formula; space group; system; method; remark; result; experiment
intermetallic NiRu2; P-3m1; -; DFT (PBEsol); -; "density of states within about 0.2 eV of the Fermi level 1.393 states/eV per atom; Drude plasma energy (mean over directions) 7.489 eV; Drude plasma energy (in the basal plane) 8.053 eV; Drude plasma energy (along c) 6.208 eV; resistivity times mean free path, ρλ (mean over directions) 4.343 10⁻¹⁶ Ω m²; resistivity times mean free path, ρλ (in the basal plane) 3.864 10⁻¹⁶ Ω m²"; -
calcium selenide (CaSe3); Pmm2; -; PBE+D3(BJ); doubtful; density of states within about 0.2 eV of the Fermi level 0.173 states/eV per atom; -
NbWSe2Te2; P3m1; +1.5% biaxial strain in the (0001) plane; rev-vdW-DF2; -; "density of states within about 0.2 eV of the Fermi level 0.561 states/eV per atom; energy relative to the unstrained cell 4.802 meV/atom; mean in-plane stress, positive in tension 2.255 GPa"; -
Pt2SSe2Te; Pm; -; PBE+D3(BJ); -; density of states within about 0.2 eV of the Fermi level 0.260 states/eV per atom; -
intermetallic CaAl2; P6/mmm; relaxed from P6/mmm; DFT-LDA; -; "density of states within about 0.2 eV of the Fermi level 0.468 states/eV per atom; mean Fermi velocity 7.181 10⁵ m/s"; -
intermetallic NiCu2Li; P4/mmm; -; r2SCAN meta-GGA; -; "density of states within about 0.2 eV of the Fermi level 0.472 states/eV per atom; mean Fermi velocity 5.039 10⁵ m/s"; -
tungsten molybdenum nitride (WMoN2); P-3m1; +1% [0001] uniaxial strain; optB88-vdW; -; "density of states within about 0.2 eV of the Fermi level 0.477 states/eV per atom; mean Fermi velocity 6.917 10⁵ m/s; energy relative to the unstrained cell 1.894 meV/atom; uniaxial stress, positive in tension 6.013 GPa"; -
erbium cobalt silver boride (ErCoAgB2); I-4m2; -; r2SCAN meta-GGA; -; "density of states within about 0.2 eV of the Fermi level 1.437 states/eV per atom; spin polarisation near the Fermi level -64.96 %; largest spin moment on one atom 2.752 μB"; -
intermetallic Ni3AgCuIn; P-6m2; -; DFT (PBE); doubtful; density of states within about 0.2 eV of the Fermi level 0.645 states/eV per atom; -
scandium gold germanide (ScAuGe); P63mc; -; DFT (PBEsol); doubtful; density of states within about 0.2 eV of the Fermi level 0.176 states/eV per atom; -
TiMoS3Se; P3m1; -; PBE+D3(BJ); doubtful; density of states within about 0.2 eV of the Fermi level 0.267 states/eV per atom; -
fcc Ni; -; -; WC; -; "density of states within about 0.2 eV of the Fermi level 1.574 states/eV per atom; mean Fermi velocity 2.973 10⁵ m/s; spin polarisation near the Fermi level -78.24 %; largest spin moment on one atom 0.611 μB"; ordered moment 0.6 μB (for Ni, reduced to saturation at 0 K)